Calculated properties

With DFT (r2SCAN), we obtain for Ti₂SnSrO₆ (P4mm) a formation energy of -2.94 eV/atom.
Calculations on SnTe₂ (tin ditelluride) (P3̄m1) (at the lattice parameters of PtTe₂) with PBE+D3(BJ) yield a lowest optical phonon at the zone centre (negative if imaginary) of 164.4 cm⁻¹.
With DFT-PBEsol, we obtain for Sn₄Ag₃Au₂Co₃ (P2/m) (remark: doubtful: it includes the strain energy of another functional's geometry) a formation energy of 0.07 eV/atom.
Calculations on Ga₄TeSe₂S (R3m) (biaxial ε_∥ = -2.4%, (0001) plane) with CHGNet 0.3.0+D3(BJ) (machine-learned potential) yield an energy relative to the unstrained cell of 6.413 meV/atom and a mean in-plane stress, positive in tension of -1.650 GPa.
Experiment gives PbS0.5Se0.5 (alloy, Fm-3m) a band gap of 0.33 eV (300 K). With HSEsol, we obtain for Pb₂SSe (P4/mmm) a calculated smallest direct gap of 0.695 eV.
Calculations on In3GaSe4 (P3m1) with PBE+D3(BJ) (remark: without LO-TO splitting) yield a highest zone-center phonon of 256 cm-1.
Calculations on Al₄Ga₃InN₈ (Cm) (+1.5% axial strain in the [001] direction) with DFT-PBEsol yield a calculated band gap of 1.98 eV.
With HSEsol, we obtain for a sheet of SnPbF8 an electron affinity of 7.60 eV.
With DFT-PBEsol, we obtain for NbTaO₅ (Pm) (biaxial ε_∥ = -1%, (001) plane) a longest distance from O to its first shell of neighbours of 2.167 Å and a strain normal to the (001) plane of 0.676 %.
Calculations on AlTaO₄ (aluminum orthotantalate) (P4̄m2) with DFT-PBEsol (remark: doubtful) yield an electron effective mass of 0.79 m_e.
With DFT-PBEsol, we obtain for KSbO₃ (potassium metaantimonate) (Pm3̄m) (at 2 gigapascals) a bulk modulus of 153 GPa.
With DFT (r2SCAN), we obtain for AlMo (Cmmm) (+4.5% axial strain in the [100] direction) a longest distance from Al to its first shell of neighbours of 3.427 Å and a mean transverse strain of -1.660 %.
With DFT-PBEsol, we obtain for WTiO₅ (Pmc2₁) an electron effective mass of 0.95 m_e.
Calculations on TaTiCN (P4/mmm) with DFT (LDA) yield a density of states within about 0.2 eV of the Fermi level of 0.335 states/eV per atom and a mean Fermi velocity of 8.099 10⁵ m/s.
With bond-order (force field), we obtain for CdZnTe₂ (P3m1) (-2.25% axial strain in the [112̄0] direction) an energy relative to the unstrained cell of 1.399 meV/atom and a uniaxial stress, positive in tension of -0.785 GPa.
With DFT-PBE, we obtain for Fe₄GeSi₃ (R3) (biaxial ε_∥ = +2%, (0001) plane) a volume of 11.8 Å³/atom.
With DFT-PBE, we obtain for TiHf₂O₆ (P3̄m1) (at the lattice parameters of Hf₂ZrO₆) a hole mass (harmonic mean over directions) of 0.728 m_e.
Calculations on InSc₇N₈ (P2/m) (biaxial ε_∥ = +1.5%, (001) plane) with DFT-PBE yield a volume of 12.0 Å³/atom.
Calculations on NiSc (Pm-3m) (+3% biaxial strain in the (001) plane, other dimensions held) with DFT (LDA) (remark: without LO-TO splitting) yield a highest zone-center phonon of 173 cm-1.
Calculations on VGe₂Sb (R3m) (biaxial ε_∥ = +0.8%, (0001) plane) with DFT-PBEsol yield a density of states within about 0.2 eV of the Fermi level of 0.755 states/eV per atom, a mean Fermi velocity of 2.472 10⁵ m/s, an energy relative to the unstrained cell of 0.818 meV/atom and a mean in-plane stress, positive in tension of 0.959 GPa.
With DFT (LDA), we obtain for TiSi₃C₄ (P4̄m2) (remark: doubtful) an electron effective mass of 0.37 m_e.
With hybrid DFT (HSE06), we obtain for OsNa₂Se₄ (P6̄2m) a calculated band gap of 0.00 eV.
Calculations on a sheet of Bi2Se2Te with rSCAN yield a calculated band gap of 1.52 eV.
With GLLB-SC, we obtain for vacancy-ordered double perovskite cesium hexachloroplatinate(IV) (biaxial ε_∥ = -1.5%, (001) plane) an electron effective mass of 0.96 m_e.